{"formula": "Al2AsP", "sg": "P3m1, No. 156", "case": "Cd substitutional on Al (site 5 of 6), 1 in every 18 substituted", "xc": "DFT (LDA)", "lattice constant a [Å]": 3.919, "c-axis lattice parameter [Å]": 19.37, "average distance from the dopant site to its 4 nearest neighbors [Å]": 2.555, "change in cell volume per atom [%]": 0.818}
{"formula": "PbSi4CGe4", "sg": "Imm2, No. 44", "case": "Sb substitutional on Ge (site 1 of 4), x_Sb = 12.5%", "xc": "DFT (r2SCAN)", "lattice constant a [Å]": 3.652, "unit-cell edge length b [Å]": 3.930, "c-axis lattice parameter [Å]": 30.20, "average distance from the dopant site to its 2 nearest neighbors [Å]": 2.582, "change in cell volume per atom [%]": 4.889}
{"formula": "TiZrS4", "sg": "P-3m1, No. 164", "case": "vanadium substitutional on Ti, 1 in every 4 substituted", "xc": "PBE+D3(BJ)", "lattice constant a [Å]": 3.493, "c-axis lattice parameter [Å]": 11.18, "average distance from the dopant site to its 6 nearest neighbors [Å]": 2.404, "change in cell volume per atom [%]": -1.387}
{"formula": "ZB gallium arsenide", "experiment": "a = 5.65 Å (300 K)", "xc": "DFT (PBE)", "remark": "doubtful", "lattice constant a [Å]": 5.747}
{"formula": "NbLi4KO5", "sg": "P-1, No. 2", "experiment": "a = 8.169, b = 5.922, c = 5.897 Å (single crystal, X-ray diffraction, on the paper's own axes)", "xc": "DFT (LDA)", "lattice constant a [Å]": 5.683, "unit-cell edge length b [Å]": 5.784, "c-axis lattice parameter [Å]": 8.019, "mass density [g cm⁻³]": 3.531, "mean nearest-neighbor separation [Å]": 1.949, "mean interatomic distance between niobium and its 5 nearest neighbouring atoms [Å]": 1.949}
{"formula": "MnFeNi", "sg": "P3m1", "xc": "DFT (PBEsol)", "lattice constant a [Å]": 2.428, "c-axis lattice parameter [Å]": 5.978, "mass density [g cm⁻³]": 9.220, "mean nearest-neighbor separation [Å]": 2.368, "minimum atomic pair distance r_min [Å]": 2.339}
{"formula": "SnSb (tin antimonide)", "case": "(100) film, thickness: approx. 9 Å", "xc": "DFT (PBE)", "lattice constant a [Å]": 3.183, "unit-cell edge length b [Å]": 6.052, "mean nearest-neighbor separation [Å]": 3.028, "out-of-plane distance between the outermost atoms [Å]": 5.979}
{"formula": "Pt2Mo-type Ni2V", "experiment": "a = 2.559, b = 3.549, c = 7.641 Å (diffraction, on the paper's own axes)", "xc": "DFT (PBE)", "lattice constant a [Å]": 2.532, "unit-cell edge length b [Å]": 3.564, "c-axis lattice parameter [Å]": 7.613, "mass density [g cm⁻³]": 8.136, "mean nearest-neighbor separation [Å]": 2.524, "minimum atomic pair distance r_min [Å]": 2.521}
{"formula": "Sn5CdO6", "sg": "Pmm2, No. 25", "xc": "r²SCAN+D3(BJ)", "lattice constant a [Å]": 3.789, "unit-cell edge length b [Å]": 11.34, "c-axis lattice parameter [Å]": 4.695}
{"formula": "KCsCl2", "sg": "Cmcm, No. 63", "xc": "DFT (r2SCAN)", "lattice constant a [Å]": 4.335, "unit-cell edge length b [Å]": 21.82, "c-axis lattice parameter [Å]": 6.062, "mass density [g cm⁻³]": 2.814, "mean nearest-neighbor separation [Å]": 3.155, "mean interatomic distance between cesium and its 8 nearest neighbouring atoms [Å]": 3.654}
{"formula": "Hf2Ti3C2N3", "sg": "R3m, No. 160", "case": "Ta substitutional on Hf (site 1 of 2), 1 in every 8 substituted", "xc": "DFT (PBEsol)", "lattice constant a [Å]": 3.095, "c-axis lattice parameter [Å]": 37.62, "average distance from the dopant site to its 6 nearest neighbors [Å]": 2.204, "change in cell volume per atom [%]": -0.533}
{"formula": "AlInYN3", "sg": "P3m1, No. 156", "xc": "DFT (PBEsol)", "lattice constant a [Å]": 3.232, "c-axis lattice parameter [Å]": 7.783, "mass density [g cm⁻³]": 6.430, "mean nearest-neighbor separation [Å]": 2.235, "mean interatomic distance between yttrium and its 6 nearest neighbouring atoms [Å]": 2.339}
{"formula": "SnSi3O8", "sg": "Cmmm, No. 65", "xc": "DFT (LDA)", "lattice constant a [Å]": 5.986, "unit-cell edge length b [Å]": 6.165, "c-axis lattice parameter [Å]": 5.632}
{"formula": "K5Cl3Br2", "sg": "R-3m, No. 166", "xc": "DFT (PBEsol)", "lattice constant a [Å]": 4.482, "c-axis lattice parameter [Å]": 55.02, "mass density [g cm⁻³]": 2.402, "mean nearest-neighbor separation [Å]": 3.152, "minimum atomic pair distance r_min [Å]": 3.131}
{"formula": "Si6GeC5", "sg": "P31m", "case": "Bi substituting for Si (site 2 of 3), 16.7% Bi", "xc": "DFT (r2SCAN)", "lattice constant a [Å]": 5.757, "c-axis lattice parameter [Å]": 5.493, "average distance from the dopant site to its 4 nearest neighbors [Å]": 2.423, "change in cell volume per atom [%]": 11.76}